Calculated properties

Zn2Mg2S3Te (space group P3m1), pressurized to 2 GPa by r²SCAN0 → calculated band gap Eg 2.11 eV
ilmenite-type NbLiO3 by PBEsol+DMFT → calculated band gap Eg 5.09 eV; vs experimental value: NbLiO3 (phase not stated): band gap 4.19 eV (6 K, indirect, optical absorption)
cadmium zinc selenide CdZn2Se3 (space group P3m1), pressurized to 3 GPa by GW (G0W0@r²SCAN) → calculated band gap Eg 2.11 eV
Rb4Fr2IBr5 (space group C2/m) by DD-RSH-CAM+SOC → calculated band gap Eg 6.39 eV
Ag2ZnF4 (space group I-4) by HSE06 → calculated band gap Eg 3.31 eV
Mg4SSe3 (space group Amm2) by PBEsol → calculated band gap Eg 2.55 eV
silver mercury indium selenide AgHg2InSe4 (space group I-42m), -3% biaxial strain in (001), no Poisson relaxation by HISS → calculated band gap Eg 0.87 eV
chalcopyrite ZnSiP2 (space group I-42d) by HSE06 → calculated band gap Eg 1.99 eV; vs experimental value: band gap 2.05 eV (chalcopyrite, single crystal, 298 K, approximate value)
SnZnSe2 (space group R3m) by r²SCAN0 → calculated band gap Eg 1.62 eV
barium strontium magnesium arsenide BaSr3Mg2As4 (space group Cm), -0.75% [001] uniaxial strain by DD-r²SCANH → calculated band gap Eg 2.08 eV
Al7P2As5 (space group R3m) by HISS → calculated band gap Eg 2.33 eV
tantalum cobalt germanide TaCoGe (space group P4/nmm), ε = +1.5% along [001], all other strain components zero by PBEsol → calculated band gap Eg 0.00 eV
Sr2PdPtH8 (space group C2/m) by HSE06 → calculated band gap Eg 2.41 eV
magnesium cadmium zinc sulfide MgCdZn2S4 (space group Cm), biaxial ε∥ = +2.4%, (001) plane by r²SCAN+SOC → calculated band gap Eg 2.36 eV
GaB4As4Sb (space group Imm2), in the unit cell of GaB4P4Sb by HSE06 → calculated band gap Eg 0.44 eV
cadmium magnesium sulfide CdMgS2 (space group Pmn2_1), -1.2% [001] uniaxial strain by HSE06 → calculated band gap Eg 3.05 eV
Cd2SeTe (space group I-42d) by r²SCANh → calculated band gap Eg 1.53 eV
chalcostibite CuSbS2, +3% [100] uniaxial strain by HSE06 → calculated band gap Eg 1.59 eV; vs experimental value: unstrained CuSbS2 (Pnma): band gap 1.5 eV (approximate)
Sr2MgAu intermetallic (space group R3m) by HSE06 → calculated band gap Eg 0.00 eV
CaMnSi2O6 (space group R-3), -2% uniaxial strain along [11-20] by HSE06 → calculated band gap Eg 3.35 eV
titanium telluride TiTe4 (space group P4/mcc) by HSE06 → calculated band gap Eg 0.00 eV
NaSnAs (space group P3m1) by HSE06 → calculated band gap Eg 0.86 eV; vs experimental value: NaSnAs (P63mc): band gap 0.65 eV (powder, diffuse reflectance)
Pb2RbCsSTe2 (space group Cm) by HSE06 → calculated band gap Eg 1.37 eV
lithium scandium iridium arsenide LiScIrAs (space group F-43m), in the unit cell of LiScIrSb by MS2 → calculated band gap Eg 0.00 eV
HgAsP (space group P3m1) by HSE06 (remark: doubtful: the gap is so narrow that the bands may be crossed or inverted) → calculated band gap Eg 0.13 eV
Zn2CdSTe2 (space group I-4m2) by HSE06 → calculated band gap Eg 1.70 eV
V2Ta2CN (space group P3m1) by WC → calculated band gap Eg 0.00 eV
HfSr4Ge3O12 (space group P-1), in the unit cell of Ca4HfGe3O12 by HSE06 → calculated band gap Eg 4.82 eV
Cd2Ga2O5 (space group R3m) by r²SCAN → calculated band gap Eg 0.44 eV
HgMgSi2As4 (space group I-4) by r²SCAN+D3(BJ) → calculated band gap Eg 1.23 eV
1T-HfSe2 (space group P-3m1), -1.6% uniaxial strain along [11-20] by HSE06+D3(BJ) → calculated band gap Eg 0.68 eV; vs experimental value: HfSe2 (P-3m1): band gap 1.13 eV (n-type)
HgMg2SeTe2 (space group P1) by r²SCAN+D3(BJ) → calculated band gap Eg 1.59 eV